DFT results

Calculations on LuLiRb2F6 [Fm-3m, no. 225] with DFT (PBEsol) (remark: doubtful) yield a harmonic mean of the directional hole effective masses of 6.778 m₀. With r2SCAN meta-GGA, we obtain for B3N2P [Imm2, no. 44] (-1.5% isotropic strain within the (100) plane) (remark: without LO-TO splitting) an ω_max(Γ) of 1053 cm^-1. Calculations on CaKI2Br [P1, no. 1] (+3% biaxial strain parallel to (001), zero out-of-plane strain) with HSE06 hybrid DFT yield a calculated band-gap energy of 4.91 eV. Calculations on CuCsC2 [P42/mmc, no. 131] with DFT (PBEsol) yield a total (electronic + ionic) dielectric constant of 7.3. With EAM (force field), we obtain for Mo3TaTi2 [Cmmm, no. 65] (+2% [100] uniaxial strain) an atomic volume of 16.6 Å3/atom. Calculations on In2S2Se [Imm2, no. 44] with MACE-MPA-0+D3(BJ) (machine-learned potential) (remark: without LO-TO splitting) yield an ω_max(Γ) of 297 cm^-1. With r2SCAN meta-GGA, we obtain for Zr3BN [R-3, no. 148] (constrained to the Zr3CN lattice) a density of states within about 0.2 eV of the Fermi energy of 0.637 states/eV per atom. Calculations on SnO2 [P3221] with M06-HF yield a calculated band-gap energy of 10.50 eV. As measured, SnO2 (phase not stated) has a band gap of 3.5 eV (approximate value, undoped n-type). Calculations on Cd4HgTe5 [R3m] with HSE06 hybrid DFT yield a calculated band-gap energy of 0.98 eV. When Cd4HgTe5 (alloy, F-43m) is measured, the band gap is 1.05 eV (300 K, optical transmission). With rev-vdW-DF2, we obtain for Sc2PbS4 [R-3m, no. 166] a lowest optical-branch frequency at the BZ center (negative for an imaginary mode) of 63.87 cm^-1. With DFT (PBEsol), we obtain for CuFeC5N6O [I4mm, no. 107] (-1.2% isotropic strain within the (001) plane) (remark: without LO-TO splitting) an ω_max(Γ) of 2258 cm^-1. With DFT-LDA, we obtain for V2NiCo3Si6 [Fmm2, no. 42] a density of states within about 0.4 eV of the Fermi energy of 0.361 states/eV per atom.